First-principles data

Crystal	Symmetry	Theory	Band gap calculated with HISS [eV]	Calculated Eg^dir − Eg (HISS) [eV]	measured
LaAgNb2O7	I-4m2	HISS	3.28	0.00	-
LuAgTe2	P-421m	HISS	1.66	0.03	-
alpha-LiMgP	-	HISS	2.47	1.34	band gap 2.43 eV (optical)
LiPbBr3	R3c	HISS	4.60	0.17	-
Mn2F7	C2	HISS	4.26	0.01	-
AgInTe2	Ima2	HISS	0.09	0.00	AgInTe2 (I-42d): band gap 0.96 eV
sulvanite Cu3NbSe4	P-43m	HISS	2.41	0.57	optical gap 2.17 eV (from a Tauc plot for direct transitions, at an unstated temperature, by diffuse reflectance, on a powder)
Cs3ZnBr5	I4/mcm	HISS	5.59	0.01	-
CsCd3ScS5	R3m	HISS	3.13	0.00	-
K3As7	P-3	HISS	2.55	0.02	-
rock-salt LiF	-	HISS	13.00	0.00	band gap 14.2 eV (bulk)
cubic Li3Bi	Fm-3m	HISS	1.00	0.94	band gap 0.7 eV (thermal gap)
Ta2RhIrSn2	F-43m	HISS	1.83	0.00	-
cubic BAs	F-43m	HISS	2.16	2.38	band gap 1.82 eV (cubic (zinc blende), single crystal, 300 K, UV-visible absorption)
NaMoS2	P-1	HISS	1.62	0.00	-
IrMo2Te4I3	P312	HISS	1.53	0.00	-
BaSi2As2	P42mc	HISS	1.03	0.12	-
Cs4Pb2Sn3	P21	HISS	1.15	0.12	-